| Crystal | Space group | System | Method | Remark | Result | observed |
|---|---|---|---|---|---|---|
| orthorhombic Ga3AlP2As2 | Pmm2, no. 25 | under an applied pressure of 1 GPa | r2SCAN | - | lattice constant a 3.920 Å; b lattice parameter 3.920 Å; c 11.07 Å; calculated density 4.373 g/cm3; average nearest-neighbor distance ⟨dNN⟩ 2.386 Å; distance from gallium to the closest atom in its first coordination shell 2.370 Å | - |
| NbVO5 | P21/m | - | rVV10 | - | incompressibility 58 GPa | - |
| hexagonal TiNbGeC | P63mc, no. 186 | - | LDA | - | computed VBM–CBM gap 0.00 eV | - |
| tetragonal Cs3AuI2 | I4/mmm, no. 139 | - | WC | - | computed minimum direct energy gap 2.960 eV | - |
| rhombohedral AuInS2 | R-3m, no. 166 | +2% [0001] uniaxial strain | r2SCAN | - | average volume per atom 23.9 Å³/atom | - |
| monoclinic ordered In1.5Al0.5Se3 | Cm, no. 8 | - | rVV10 | - | lowest zone-center optical phonon frequency (negative if imaginary) -25.05 cm⁻¹ | - |
| KLiZnSe2 | I-4m2 | - | SOGGA | - | elastic constant C13 14.36 GPa; elastic constant C33 47.24 GPa; elastic constant C44 10.23 GPa; isotropic Poisson ratio (VRH) 0.266; speed of sound (longitudinal, polycrystalline) 3.575 km/s; shear sound speed (polycrystalline) 2.018 km/s | - |
| 6H-SiC | P63mc, no. 186 | under an applied pressure of 5 GPa | r2SCAN | - | average volume per atom 10.1 Å³/atom | SiC (6-layer polytype, P63mc) at ambient pressure: volume = 10.36 Å³/atom (diffraction) |
| CdVO3 | Cmcm | - | PBEsol+SOC | - | maximum site-projected spin moment 0.973 μ_B; largest absolute orbital contribution to an atom's magnetic moment 0.025 μ_B | - |
| monoclinic Na3In3Se2S4 | C2/m, no. 12 | - | r2SCAN | - | calculated density 4.369 g/cm3; average nearest-neighbor distance ⟨dNN⟩ 2.718 Å; lattice constant a 6.681 Å; b lattice parameter 11.59 Å; c 6.868 Å; β (conventional cell) 90.20 deg | - |
| TaNbC2 | Pmmn | - | rSCAN | doubtful: it includes the strain energy of another functional's geometry | ΔHf -0.73 eV per atom | - |
| monoclinic K2ThSnSeS3 | Pm, no. 6 | - | r²SCAN+D3(BJ)-ATM | doubtful: it includes the strain energy of another functional's geometry | ΔHf -1.61 eV per atom | - |